Calculated properties

formula; space group; functional; result; experiment
Li2GeO3; Cmc2_1; vdW-DF2; "stiffness matrix element C33 136 GPa; stiffness matrix element C44 48.8 GPa; stiffness matrix element C66 37.3 GPa"; -
hexagonal ZnS; -; r²SCAN+rVV10; static k value 8; ZnS (phase not stated): static permittivity = 8.7
half-Heusler HfNiSn; F-43m; revPBE+D3; formation energy from the elements -0.6 eV per atom; -
In2Te3; Imm2; HSEsol; "lattice parameter a 4.354 Å; unit-cell edge length b 13.097 Å; lattice parameter c 6.175 Å"; -
livingstonite (HgSb4S8); -; r²SCAN0; calculated electronic band gap 3.1 eV; band gap = 1.68 eV (powder, diffuse reflectance absorption edge)
CoPdO2 delafossite; -; revTPSS; "lattice parameter a 2.822 Å; lattice parameter c 17.811 Å"; a = 2.831, c = 17.746 Å (delafossite 3R, hexagonal setting, powder X-ray diffraction)
La2Zr2O7; Fd-3m; hybrid DFT (HSE06); calculated electronic band gap 5.7 eV; -
LuCo3B2; P6/mmm; r²SCAN+rVV10; volume per atom 10 Å³/atom; volume = 10.77 Å³/atom (diffraction)
CaV2O6; C2/m; PBE+D3; high-frequency relative permittivity 4.08; -
Ti2AlC MAX phase; -; HSE06+D3; Debye temp. 809 K; Debye temperature = 746 K (211 MAX phase, calorimetric)
Ti2InC; P6_3/mmc; r²SCAN+D3; bulk modulus K 145 GPa; bulk modulus = 148 GPa (211 MAX phase, hexagonal, powder, 300 K, high-pressure synchrotron XRD in DAC)
Sc2Al; P6_3/mmc; r²SCAN+D4; formation energy from the elements -0.4 eV per atom; -